DFT results

## ZrHf2Al4 in I4/mmm
SG4 results
volume: 18.7 Å³/atom

## monoclinic Si3CO8 in #5
vdW-DF2 results
volume: 14.6 Å³/atom

## tetragonal Co2Mo2Si3Ge in #99
PBEsol results
volume: 12.4 Å³/atom

## Ba2Ag2Bi2Se3S3 in Pm
PBEsol results
volume: 26.8 Å³/atom

## rhombohedral Cd2Zn3Se3Te2 in #160, at a pressure of 1 GPa
Stillinger-Weber (force field) results
volume: 26.4 Å³/atom

## Zr5NbC5 in C2/m, +0.75% uniaxial strain along [001]
HSE06 results
volume: 13.7 Å³/atom

## tetragonal Ru3ZnSi2 in #123, at a pressure of 6 GPa
PET-OMat-S (machine-learned potential) results
volume: 12.7 Å³/atom

## rhombohedral RbNa2Ag3P2 in #166
HSE06 results
volume: 24.2 Å³/atom

## tetragonal Ni5CuAl4 in #123
N12 results
volume: 11.4 Å³/atom

## tetragonal Mn7Sn in #139
PBEsol results
remark: not the ground state; doubtful
volume: 11.9 Å³/atom

## trigonal ZnSiSe in #156, at a pressure of 1 GPa
PBEsol results
volume: 17.6 Å³/atom

## hexagonal ordered GaTe0.5Se0.5 in #187, P-6m2 site ordering, fraction of unlike pairs = 0%
MACE-MPA-0+D3(BJ) (machine-learned potential) results
volume: 26.9 Å³/atom

## monoclinic Ti3Si2O in #12
HSE12s results
volume: 13.6 Å³/atom

## orthorhombic Ag3PSe4 in #31, (100)-plane biaxial strain: -0.8%
HSE06 results
remark: doubtful: this method may have relaxed the cell to another structure than the given one
volume: 25.1 Å³/atom

## cubic Co in #223
r²SCAN results
volume: 10.9 Å³/atom
measured: Co (Fm-3m): volume = 11.13 Å³/atom (diffraction)

## tetragonal HfV2In in #123
SCAN results
remark: not the ground state; doubtful
volume: 16.9 Å³/atom